Calculated properties

Compound; Symmetry; measured; Functional; Atomic volume [A^3/atom]
CsTaB₂O₆; Amm2; CsTaB2O6 (Pmn21): volume 14.41 Å³/atom (diffraction); DFT (r2SCAN); 14.6
Rh₂IrH₂; I4/mmm; -; DFT (PBEsol); 9.2
dibarium silicide; Pnma; -; hybrid DFT (HSE06); 38.6
Y5PdTe4; I4/m; -; DFT (r2SCAN); 28.8
2H-LiNbS₂; -; volume 15.49 Å³/atom (diffraction); DFT (r2SCAN); 15.9
BeAuC₂N₃; Pmmn; -; r2SCAN+rVV10; 14.0
SnI2Cl6; P-1; -; r2SCAN+rVV10; 30.6
K₄ZrTe₃Se; Pnma; -; r2SCAN+rVV10; 39.9
PbZn₄Te₅; P3m1; -; DFT (r2SCAN); 30.2
Ta₂O₄(TeO₃); C2; -; r2SCAN+D4; 13.2
LiBiSb₂; P-3m1; -; DFT (PBEsol); 26.0
LiSiBO₄; I-4; volume 9.29 Å³/atom (diffraction); DFT (r2SCAN); 9.4